Computed values

r2SCAN+U predicts that CsRbNpBr6 [P-31c] has a magnetization M of 0.33 μB per atom. r2SCAN+U shifted to the HSE06 gap predicts that Ni2Co(PO4)2 [P21] has a threshold energy for direct absorption of 1 per micrometer of 4.87 eV, a calculated absorption edge offset above E_g of 0.13 eV, a threshold energy for direct absorption of 10 per micrometer of 5.59 eV, a direct absorption coefficient at 589 nm of 0.00 per μm and a limiting efficiency of a 0.5-micrometre-thick solar cell based on the direct absorption spectrum of 0.0 %. r2SCAN+rVV10 gives SnSr2S4 [Pnma, #62] a shear modulus of 13.5 GPa, an E-modulus of 36.3 GPa, a Poisson coefficient of 0.34, a theoretical density of 3.33 g cm⁻³, a hydrostatic bulk modulus of 36.9 GPa and an elastic anisotropy (universal index) of 0.56. Measurements on SnSr2S4 (orthorhombic) find a density of 3.76 g/cm³ (X-ray density). r²SCAN predicts that ZnCu2Y2 [Immm, #71] has an E_f of -0.28 eV per atom. r2SCAN+rVV10 predicts that TlICl5 [C2/c, #15] has a Drude plasma energy ħΩ_p of 2.18 eV, a √⟨v_F²⟩ of 7.56 ×10⁵ m/s, a product of resistivity and mean free path of 78.2 ×10⁻¹⁶ Ω m², a ħω_p,min of 0.13 eV, a largest intraband plasma frequency of 3.77 eV and a ρ_0λ along the best axis of 26.3 ×10⁻¹⁶ Ω m². r²SCAN gives CaBa5 [Cmmm, #65] a magnetization M of 0.13 μB per atom. r2SCAN+rVV10 predicts that Bi2GaMg [P4/mmm, #123] has an E_f of 0.07 eV per atom. r²SCAN gives Co2Ta2Mg [P4/mbm, #127] a DOS(E_F) of 0.36 per eV per atom. r²SCAN predicts that Sc5InAl2 [I4/mcm] has a magnetic polarization J of 0.074 T and a spin polarization ratio at the Fermi level of -6 %. r²SCAN predicts that Pd2YP2 [I4/mmm, #139] has a C11 of 216 GPa, a C12 of 79.0 GPa, a C13 of 120 GPa, a C33 of 227 GPa, a C44 of 69.7 GPa and a C66 of 41.1 GPa. r²SCAN gives CuIr2Nb [I4/mmm, #139] a perceptual lightness L* of 78, a CIELAB red-green coordinate a* of 0.00, a yellowness (b*) of -3 and a CIELAB chroma C* of 3. r²SCAN predicts that Sc5GaGe2 [I4/mcm] has a Sc–Ge nearest-neighbor distance of 2.73 Å and a Sc–Ga nearest-neighbor distance of 3.01 Å. r²SCAN gives LaCa3S4 [Cmmm, #65] a volume of 23.7 A^3/atom. HSE gives germanium monosulfide [P3m1, #156] a calculated E_gap of 1.16 eV. Experimentally, GeS (Pnma) has a band gap of 1.59 eV (single crystal, room-temperature absorption). r²SCAN gives GaInCu2Se4 [I-42m, #121] an In quadrupolar coupling magnitude of 46.6 MHz, a highest In NQR frequency of 7.77 MHz, a zz component of the Ga electric-field-gradient tensor in its principal axis system of -0.62 ×10²¹ V/m², a Ga-site field-gradient asymmetry parameter of 0.00, a Ga quadrupolar coupling magnitude of 2.57 MHz and a highest Ga NQR frequency of 1.29 MHz. r2SCAN+rVV10 gives C28H32N2Si2 [P-1] a splitting of the top two valence bands of 0.46 eV. r2SCAN+rVV10 predicts that ZrAt2Br [Cmcm, #63] has a real part of the dielectric function at 633 nm of 5.8 and an imaginary permittivity ε″ at 633 nm of 0.46. r²SCAN predicts that Pt3Pd4Cr2 [C2/m, #12] has a Cr-3d N(E_F) per eV per Cr atom of 1.32, a Pd-4d N(E_F) per eV per Pd atom of 0.90 and a Pt-5d N(E_F) per eV per Pt atom of 1.04. r2SCAN+rVV10 gives MgGeSb2 [I-42d] a calculated logarithmic volume derivative of the minimum direct bandgap of -5.13 eV and a hydrostatic bulk modulus of 46.3 GPa. r²SCAN predicts that Al7Ni5Ca [Imm2, #44] has a maximum ρλ over the transport axes of 20.2 ×10⁻¹⁶ Ω m². r²SCAN gives Sn2Zn2Sr [I4/mmm, #139] a perceptual lightness L* of 79, a CIELAB red-green coordinate a* of 4, a yellowness (b*) of -1 and a CIELAB chroma C* of 4. r²SCAN predicts that Pd9Ti2Ca [P4/mmm, #123] has a reflectivity at 450 nm of 58 %, a reflectivity at 550 nm of 61 %, a reflectivity at 633 nm of 66 % and a reflectivity at 650 nm of 66 %. r²SCAN gives Ti2RuGe2 [P4/mbm] a Ru–Ge nearest-neighbor distance of 2.45 Å and a Ti–Ge nearest-neighbor distance of 2.59 Å. r²SCAN gives Ir4PtAl5 [P4/mmm] a visible light transmittance of a 10 nm film of 41 %, a spectral width of the hyperbolic regime of 0.00 eV and an avg. Im ε_inter for λ from 800 to 2500 nm of 34.